Calculated properties

r2SCAN predicts that ScIn2Mn3O9 (P-3c1) has a total magnetic moment per atom of 0.00 Bohr magnetons per atom.
Experimentally, unstrained SnO2 (cassiterite, P42/mnm) has a density of 6.99 g/cm³ (pure material). Experimentally, unstrained SnO2 (tetragonal, P42/mnm) has a = 4.747, c = 3.191 Å. PBEsol gives rutile SnO2 (P42/mnm) (-1% uniaxial strain along [001]) an a of 4.791 Å, a lattice parameter c of 3.184 Å, a mass density of 6.848 g/cm^3, a mean nearest-neighbour (NN) spacing of 2.065 Å, a minimum first-shell distance around O of 2.065 Å and a distance from O to its farthest first-shell neighbor of 2.072 Å.
As measured, unstrained SiC (F-43m) has a volume of 10.35 Å³/atom (diffraction). WC gives 3C-SiC (F-43m) (+1.2% [001] uniaxial strain) a mean atomic volume of 10.4 Å³ per atom.
PBEsol predicts that TaSbO5 (Pm) (+3.6% [010] uniaxial strain) has a calculated energy band gap of 0.35 eV.
LDA gives ordered Zr0.25Ti0.75O2 (Cm) (remark: doubtful: it includes the strain energy of another functional's geometry) a ΔEf of -3.49 eV per atom.
PBE predicts that Heusler MnNi2Ge (Fm-3m) (+3% uniaxial strain along [001], other dimensions held) has a total magnetic moment per atom of 0.97 Bohr magnetons per atom.
PBE+U predicts that Ag2Cr9O19 (C2/m) has a ΔEf of -1.77 eV per atom.
PBEsol predicts that Pd2NiPtGe4 (Pm) (-1.6% (001) biaxial strain) has a distance from Pt to its farthest first-shell neighbor of 2.960 Å and a lattice strain perpendicular to the (001) planes of 1.969 %.
PBEsol predicts that Li2VSe2 (P-4m2) (FM spin arrangement) has a mean atomic volume of 20.5 Å³ per atom.
PBE+D3(BJ) predicts that In3B5N8 (Imm2) has a mean atomic volume of 10.6 Å³ per atom.
PBEsol predicts that Pb2SnMg2S5 (R3m) has a mass density of 5.594 g/cm^3, a mean nearest-neighbour (NN) spacing of 2.748 Å, an a of 3.937 Å, a lattice parameter c of 49.22 Å and an average nearest-neighbor distance at the 6-coordinate Mg site of 2.659 Å.
HSE06@PBE gives ordered Sn0.5Si0.5O2 (I-4m2) a calculated energy band gap of 3.83 eV.
GFN1-xTB (tight binding) gives ordered In0.5Ga0.5P (P3m1) (-1.2% (0001) biaxial strain) a mean atomic volume of 23.7 Å³ per atom.
HSE06@PBE predicts that MoSeTe (P-3m1) has a calculated lowest direct bandgap of 1.819 eV.
PBE predicts that PbZnSe2 (P3m1) has a calculated lowest direct bandgap of 1.389 eV.
r2SCAN predicts that NaBeSb (P63/mmc) (-0.8% (0001) biaxial strain) has a strain energy Es of 1.689 meV atom⁻¹ and an average of the two in-plane principal stresses (tension taken as positive) of -1.311 GPa.
WC predicts that Sr2ScNbO6 (I4/m) has a calculated energy band gap of 2.95 eV.
In experiments on CuGaSeTe (I-42d), the band gap is 1.5 eV (film, optical transmittance and reflectance). r2SCAN predicts that CuGaSeTe (P4/mmm) has a calculated energy band gap of 0.00 eV.
PET-OMat-S (machine-learned potential) gives D019 Ti3Sn (P63/mmc) a mean atomic volume of 18.0 Å³ per atom.
Experiment gives Si0.5Ge0.5 (diamond-type random alloy, Fd-3m) a highest zone-centre phonon of 490 cm⁻¹ (film, 300 K, Raman scattering). GFN1-xTB (tight binding) predicts that SiGe (I-4m2) (+1% uniaxial strain along [110]) (remark: without LO-TO splitting) has a highest-frequency Γ mode without LO–TO splitting of 431 cm⁻¹.
PBEsol gives In2Ga2N3As (Pmm2) (+1.5% (100) biaxial strain) a strain energy Es of 4.247 meV atom⁻¹ and an average of the two in-plane principal stresses (tension taken as positive) of 2.818 GPa.
PBE predicts that CrPdGe (Pnma) has a ΔEf of -0.16 eV per atom.
TPSS predicts that perovskite TlMnF3 has a total magnetic moment per atom of 0.00 Bohr magnetons per atom.
WC gives RuIr5 (C2/m) (-3.6% [001] uniaxial strain) a near-Fermi-level density of states (DOS, window half-width ≈ 0.2 eV) of 0.834 states/eV per atom.
LDA gives Os (P63/mmc) (pressure: 2.5 GPa) a near-Fermi-level density of states (DOS, window half-width ≈ 0.2 eV) of 0.590 states/eV per atom and a Fermi-surface average of vF of 8.021 10⁵ m/s.
PBEsol predicts that InAlO3 (R32) (-0.5% biaxial strain in the (0001) plane) (remark: doubtful) has a hole effective mass mh* harmonically averaged over directions of 1.735 m_e.
RPBE gives Pt6PbSb (P4/mmm) (+0.75% [110] uniaxial strain) (remark: doubtful) a near-Fermi-level density of states (DOS, window half-width ≈ 0.2 eV) of 0.552 states/eV per atom.
MEAM (force field) predicts that Fe13Mn3 (P4/mmm) has a Voigt–Reuss–Hill shear modulus of 82.28 GPa, a VRH Young's modulus of 211.7 GPa, an elastic constant C11 of 233.7 GPa, an elastic constant C12 of 129.7 GPa, an elastic constant C13 of 132.9 GPa and an elastic constant C33 of 229.8 GPa.
PBEsol+D3 predicts that ordered In0.5Ga0.5S0.125Se0.875 (P3m1) (+0.75% (0001) biaxial strain) has a calculated lowest direct bandgap of 0.349 eV.
PBEsol predicts that CsAuO2 (P63/mmc) has a mass density of 9.078 g/cm^3, a mean nearest-neighbour (NN) spacing of 2.415 Å, an a of 3.571 Å, a lattice parameter c of 11.99 Å and an average nearest-neighbor distance at the 6-coordinate Au site of 2.223 Å.
PBEsol gives IrCo (R-3m) (+0.5% biaxial strain in the (0001) plane) a total magnetic moment per atom of 0.00 Bohr magnetons per atom.
Measurements on unstrained Na2MoO4 (Fd-3m) find an optical gap of 4.57 eV (absorption edge from [F(R)hv]^2 plot, UV-Vis diffuse reflectance). GLLB-SC gives Na2MoO4 (Fd-3m) (-1.5% biaxial strain in the (111) plane) a calculated lowest direct bandgap of 6.709 eV.